Calculations on a (11-20) slab of sodium molybdenum oxide (NaMoO2) in R-3m, #166 (film thickness 7.1 Å) with DFT-r2SCAN yield a vacuum work function of 2.4 eV.
Calculations on a (11-20) slab of anti-CdI2-type Ti2O (film thickness 4.5 Å) with DFT (LDA) yield a vacuum work function of 3.5 eV.
With DFT-r2SCAN, we obtain for a (0001) slab of α-B in R-3m, #166 (film thickness 12.5 Å) a vacuum work function of 4.8 eV. As measured, B (phase not stated) has a work function of 4.6 eV (contact potential).
Calculations on C substituting for N (site 2 of 2) in a sheet of ScNbN2Br2 (25% C) with DFT-PBEsol (remark: doubtful) yield a vacuum work function of 6.8 eV.
With DFT-PBE, we obtain for a (10-10) slab of Mg-Au-Al compound MgAu2Al in P63/mmc, #194 (film thickness 11.5 Å) a vacuum work function of 4.2 eV.
With r²SCAN+D3(BJ), we obtain for an isolated sheet of 2H-TaS2 (number of layers: 4) a vacuum work function of 6.1 eV. Experiment gives TaS2 (P63/mmc) a work function of 5.6 eV.
Calculations on a (10-10) slab of tantalum niobium nitride (TaNb5N6) in P-62m, #189 (film thickness 8.9 Å) with DFT-PBE yield a vacuum work function of 4.1 eV.
With DFT-PBEsol, we obtain for the (110) surface of Ti3Co2NiSi3 in Amm2 (6.9 Å film) a vacuum work function of 4.2 eV.
With WC, we obtain for a (010) slab of tungsten vanadium oxide (WVO4) in Cmmm, #65 (film thickness 10.3 Å) a vacuum work function of 5.0 eV.
With DFT-PBE, we obtain for a (100) slab of Cu-Ni-Sn compound Cu2NiSn in Pmn21, #31 (film thickness 8.5 Å) a vacuum work function of 4.5 eV.
With DFT-PBEsol, we obtain for a (10-10) slab of magnesium cadmium oxide (Mg2CdO3) in P-3m1, #164 (film thickness 10.8 Å) a vacuum work function of 3.5 eV.
With DFT-r2SCAN, we obtain for a (110) slab of C1 N4 Ta2 V3 in I4/mmm, #139 (film thickness 4.2 Å) a vacuum work function of 3.3 eV.
With DFT (LDA), we obtain for an isolated sheet of S2 Se2 Ta1 Ti1 in C2/m, #12 (layer number N = 1) a vacuum work function of 5.3 eV.
With DFT-PBEsol, we obtain for a (010) slab of tantalum niobium nitride (TaNbN2) in Pmm2, #25 (film thickness 7.3 Å) a vacuum work function of 4.3 eV.
With DFT-PBE, we obtain for a (001) slab of Mn in Fm-3m, #225 (film thickness 7.0 Å) (remark: doubtful) a vacuum work function of 4.7 eV. Experimentally, Mn (I-43m) has a work function of 4.1 eV (photoelectric).
With DFT-PBEsol, we obtain for a (010) slab of zirconium titanium silicide (ZrTiSi2) in Pmn21, #31 (film thickness 20.1 Å) a vacuum work function of 2.7 eV.
With DFT-PBE, we obtain for the (001) surface of CrSb2 in Pnnm (6.3 Å film) a vacuum work function of 4.0 eV.
Calculations on a (110) slab of B1 ZrN (film thickness 9.8 Å) with DFT-PBEsol yield a vacuum work function of 2.4 eV. When ZrN (Fm-3m) is measured, the work function is 3.9 eV.
Calculations on a (001) slab of manganese zinc sulfide (Mn2ZnS3) in Immm, #71 (film thickness 21.4 Å) with DFT (LDA) (remark: not the ground state) yield a vacuum work function of 3.9 eV.
Calculations on the (100) surface of ZrPtGe2 in Pmn21 (6.1 Å film) with DFT (LDA) yield a vacuum work function of 4.5 eV.
With PBE+D3(BJ), we obtain for an isolated sheet of zinc titanium antimonide (ZnTiSb2) in R3m, #160 (number of layers: 4) (remark: doubtful) a vacuum work function of 4.4 eV.
With DFT-r2SCAN, we obtain for a (10-10) slab of MgZn2-type ScOs2 (film thickness 4.5 Å) a vacuum work function of 3.9 eV.
With DFT-PBEsol, we obtain for a (110) slab of Mn-Co-Ni compound Mn2CoNi in P4/mmm, #123 (film thickness 8.1 Å) a vacuum work function of 4.8 eV.
Calculations on P-site Se (site 1 of 3) in a sheet of Ge1 P1 (substitution level 1/18) with DFT-PBE (remark: doubtful) yield a vacuum work function of 4.1 eV.